Calculated properties

WC predicts that fluorite calcium difluoride (+0.75% uniaxial strain along [110]) has a mean atomic volume of 13.3 Å3/atom. Measurements on unstrained CaF2 (Fm-3m) find a volume of 13.59 Å³/atom (diffraction).
r2SCAN meta-GGA predicts that fluorite-type platinum dialuminide (No. 225) (remark: without LO-TO splitting) has a highest-frequency Γ mode without LO–TO splitting of 298 cm⁻¹.
vdW-DF-cx predicts that orthorhombic RbVTe3 (No. 20) (remark: doubtful: it includes the strain energy of another functional's geometry) has a formation energy from the elements of -0.54 eV atom⁻¹.
r2SCAN meta-GGA gives rhombohedral In3Ga3AlAs7 (No. 160) (on the lattice of In3Ga3AlP7) a calculated band-gap energy of 0.92 eV.
r²SCAN+D3(BJ) predicts that monoclinic PtSeTe (No. 12) (+0.75% shear strain between [010] and [001]) (remark: without LO-TO splitting) has a highest-frequency Γ mode without LO–TO splitting of 214 cm⁻¹.
HSE06 hybrid DFT gives Ti2AgAl3 (Cmmm) a formation energy from the elements of -0.37 eV atom⁻¹.
DFT-LDA gives rhombohedral YNiGe2 (No. 166) a density of states within about 0.2 eV of the Fermi energy of 0.329 states/eV per atom and an average electron speed at the Fermi level of 5.988 10⁵ m/s.
DFT (PBEsol) predicts that orthorhombic CaMgSeS (No. 38) (-1.2% uniaxial strain along [010]) has a frequency of the lowest Γ-point optical mode (negative values denote imaginary frequencies) of -86.38 cm⁻¹.
DFT (PBEsol) gives triclinic LiF2 (No. 2) (remark: doubtful) a c-axis length of 7.392 Å.
PET-MAD-S 1.6 (machine-learned potential) predicts that monoclinic Ba2N2Br (No. 15) (-2.4% uniaxial strain along [100]) (remark: without LO-TO splitting) has a highest-frequency Γ mode without LO–TO splitting of 1349 cm⁻¹.
r2SCAN meta-GGA predicts that tetragonal Cs5AgI4 (No. 139) has a frequency of the lowest Γ-point optical mode (negative values denote imaginary frequencies) of 11.62 cm⁻¹ and a long-wavelength index of refraction (isotropic average) of 1.719.
r2SCAN meta-GGA predicts that RbF2 (I4/mmm) (+3% uniaxial strain along [100]) has a density of states within about 0.2 eV of the Fermi energy of 1.392 states/eV per atom, an average electron speed at the Fermi level of 1.217 10⁵ m/s, a strain energy per atom of 1.292 meV/atom and a uniaxial stress σ (positive in tension) of 0.813 GPa.
r2SCAN meta-GGA predicts that AlB2-type zirconium boride (+2.25% shear strain between [11-20] and [1-100]) has a density of states within about 0.2 eV of the Fermi energy of 0.098 states/eV per atom, a strain energy per atom of 4.314 meV/atom and a shear stress σ_s of 5.964 GPa.
r2SCAN meta-GGA gives rhombohedral Ti2Si3C5 (No. 160) (remark: without LO-TO splitting) a highest-frequency Γ mode without LO–TO splitting of 858 cm⁻¹.
PET-OMat-S+D3(BJ) (machine-learned potential) predicts that H5NCl2 (Imm2) has a mean atomic volume of 13.6 Å3/atom.
rev-vdW-DF2+SOC gives monoclinic Sn2MnTe4 (No. 12) a total magnetic moment per atom of 0.55 μB per atom.